{"compound": "tetragonal rhodium dioxide", "space_group": "I41/amd", "method": "DFT (PBEsol)", "density of states within about 0.2 eV of the Fermi level [states/eV per atom]": 0.734, "energy relative to the rutile structure [meV/atom]": 224.3}
{"compound": "tin disulfide", "system": "freestanding sheet, uniaxial strain of +4% parallel to the shortest primitive vector, no Poisson relaxation", "method": "r2SCAN+D3(BJ)", "remark": "without LO-TO splitting", "top optical phonon [cm⁻¹]": 349}
{"compound": "zinc-blende SiGe", "space_group": "F-43m", "method": "PW91", "shear modulus (Hill average) [GPa]": 55.04, "Young's modulus (Hill average) [GPa]": 131.7, "elastic constant C11 [GPa]": 127.6, "elastic constant C12 [GPa]": 44.60, "elastic constant C44 [GPa]": 66.50}
{"compound": "pyrochlore yttrium zirconate", "system": "(001) in-plane biaxial strain of -0.8%", "method": "r2SCAN meta-GGA", "calculated band gap [eV]": 3.35}
{"compound": "GeSi3", "space_group": "Pmn21", "system": "-1.5% biaxial strain in the (001) plane", "method": "GFN1-xTB (tight binding)", "calculated smallest direct gap [eV]": 0.472}
{"compound": "orthorhombic Fe1 Mn1 Ni9 Pt1", "space_group": "Amm2", "system": "under uniaxial strain of +4.5% in the [100] direction", "method": "DFT (PBEsol)", "longest distance from Ni to its first shell of neighbours [Å]": 2.571}
{"compound": "Al2 Ga1 In3 Se6", "system": "freestanding sheet, +0.75% uniaxial strain along the shortest lattice vector", "method": "HSE06@PBE", "calculated smallest direct gap [eV]": 2.412}
{"compound": "tetragonal Co2 Fe3 Ni1", "space_group": "P4/mmm", "system": "(001) in-plane biaxial strain of +3%", "method": "PET-OMat-S (machine-learned potential)", "volume [Å³ per atom]": 11.7}
{"compound": "orthorhombic Ge2 O6 Si1 Zr1", "space_group": "Pmm2", "method": "MACE-MPA-0 (machine-learned potential)", "lowest optical phonon at the zone centre (negative if imaginary) [cm⁻¹]": -257.6}
{"compound": "Mo2 S3 Te1", "system": "freestanding sheet, strained +1.5% along both in-plane axes", "method": "Stillinger-Weber (force field)", "energy relative to the unstrained cell [meV/atom]": 4.700, "mean in-plane stress, positive in tension [N/m]": 1.599}
{"compound": "β-MgPd3", "space_group": "Pm-3m", "method": "DFT (PBE)", "density of states within about 0.2 eV of the Fermi level [states/eV per atom]": 1.003, "shear modulus (Hill average) [GPa]": 40.15, "Young's modulus (Hill average) [GPa]": 109.1, "elastic constant C11 [GPa]": 155.2, "elastic constant C12 [GPa]": 114.6, "elastic constant C44 [GPa]": 63.20}
{"compound": "Pb4SeS3", "space_group": "Pm-3m", "system": "+2.4% biaxial strain in the (001) plane, other dimensions held", "method": "DFT (PBE)", "lowest optical phonon at the zone centre (negative if imaginary) [cm⁻¹]": -70.51}
{"compound": "tetragonal Hf1 O8 Zr3", "space_group": "P-4m2", "system": "under uniaxial strain of +2.4% in the [001] direction", "method": "DFT (PBE)", "volume [Å³ per atom]": 11.7}
{"compound": "hexagonal aluminum phosphide", "space_group": "P63/mmc", "method": "DFT (PBEsol)", "energy of formation [eV per atom]": -0.32, "expt.": "AlP (F-43m): formation enthalpy = -164.5 kJ/mol, or -0.8525 eV/atom (298 K, relative to white phosphorus)"}
{"compound": "trigonal Fe2 Mn1 Ni9", "space_group": "P-3m1", "system": "+1.5% [1-100] uniaxial strain, lateral dimensions fixed", "method": "DFT (PBEsol)", "mean distance to the nearest neighbour [Å]": 2.463, "shortest distance from Fe to its first shell of neighbours [Å]": 2.466, "longest distance from Fe to its first shell of neighbours [Å]": 2.500}
{"compound": "Eu3GaO", "space_group": "Pm-3m", "method": "DFT (PBE)", "largest spin moment on one atom [μB]": 6.593}
{"compound": "orthorhombic Nb1 O4 V1", "space_group": "Cmmm", "system": "(001) in-plane biaxial strain of +3%", "method": "r2SCAN meta-GGA", "density of states within about 0.2 eV of the Fermi level [states/eV per atom]": 0.321, "spin polarisation near the Fermi level [%]": 93.19, "largest spin moment on one atom [μB]": 1.787, "energy relative to the unstrained cell [meV/atom]": 24.86, "mean in-plane stress, positive in tension [GPa]": 10.85}
{"compound": "Ba2ZnTeO6", "space_group": "Fm-3m", "method": "r2SCAN meta-GGA", "hole mass (harmonic mean over directions) [m_e]": 1.256}
{"compound": "titanium dioxide(B)", "system": "under uniaxial strain of -0.75% in the [010] direction", "method": "GFN1-xTB (tight binding)", "volume [Å³ per atom]": 10.5, "expt.": "unstrained TiO2 (P42/mnm): volume = 10.39 Å³/atom (300 K, diffraction)"}
{"compound": "tetragonal Hf1 S4 Zr1", "space_group": "P-4m2", "method": "DFT (PBE)", "volume [Å³ per atom]": 20.6}
{"compound": "monoclinic S8 Ta1 Zr3", "space_group": "P2/m", "method": "SCAN", "remark": "doubtful: it includes the strain energy of another functional's geometry", "energy of formation [eV per atom]": -1.61}
{"compound": "hexagonal In2 S1 Se1", "space_group": "P-6m2", "method": "PBE+D3(BJ)", "remark": "without LO-TO splitting", "top optical phonon [cm⁻¹]": 273}
{"compound": "Sc4Te2Se", "space_group": "R-3m", "system": "-3% biaxial strain in the (0001) plane", "method": "DFT (PBEsol)", "strain normal to the (0001) plane [%]": 2.768}
{"compound": "rhombohedral S8 Sn3 Zr1", "space_group": "R-3m", "system": "(0001) in-plane biaxial strain of +0.75%", "method": "PET-OMat-S+D3(BJ) (machine-learned potential)", "volume [Å³ per atom]": 23.3}